tetragonal Mn2Si (manganese silicide) (space group P4/nmm, tetragonal) | r²SCAN | formation energy per atom -0.3 eV atom⁻¹
rhombohedral Ba6PtHf5O18 (barium platinum hafnium oxide) (space group R-3m, rhombohedral) | r²SCAN | net magnetic moment μ 0.0 μB/atom
orthorhombic HfTa2Bi intermetallic (space group Cmcm, orthorhombic) | r²SCAN | calculated Eg 0.0 eV
tetragonal Ti5NbSb2 (titanium niobium antimonide) (space group P-4m2, tetragonal) | r2SCAN+rVV10 | shear modulus G 65 GPa | Young's modulus E 167 GPa
orthorhombic V2Zn intermetallic (space group Fmmm, orthorhombic), spin-orbit: if heavy | isotropic Eliashberg theory in r2SCAN | superconducting Tc within the isotropic approximation to Eliashberg theory 2.0 K
orthorhombic WSi2 (tungsten silicide) (space group Cccm, orthorhombic), no spin | r²SCAN | volume per atom 13 Å3/atom; vs experimental value: WSi2 (I4/mmm): volume = 13.48 Å³/atom (diffraction)
orthorhombic Zn2SiO4 (space group Fddd, orthorhombic) | r²SCAN | net magnetic moment μ 0.0 μB/atom
tetragonal Sn4BiPTe4 (space group I4/m, tetragonal) | r²SCAN | net magnetic moment μ 0.0 μB/atom
GaAl2As3 (space group I-4m2) | HSE | calculated Eg 2.1 eV
cubic Bi2Ru2O7 (bismuth ruthenium oxide) (space group Fd-3m, cubic) | r²SCAN | shear modulus G 87 GPa | Young's modulus E 226 GPa
CaSc2O4 (space group Imma) | r²SCAN | net magnetic moment μ 0.0 μB/atom
tetragonal Tl2MgSnTe4 (thallium magnesium tin telluride) (space group I-42m, tetragonal), temperature: 300 | Boltzmann equation in r2SCAN+rVV10 | average lattice thermal conductivity at 300 K (r2SCAN+rVV10) 0.37 W m-1 K-1 | 300 K lattice thermal conductivity (LTC) in the lowest-κ direction from r2SCAN Boltzmann transport calculations 0.28 W m-1 K-1 | lattice thermal conductivity anisotropy ratio κ_max/κ_min at 300 K (BTE, r2SCAN) 2.05 | mean relative phonon linewidth at 300 K (BTE, r2SCAN) 6.91 % | proportion of κL due to wave-like phonon tunnelling at 300 K (Boltzmann equation, r2SCAN) 18.97 %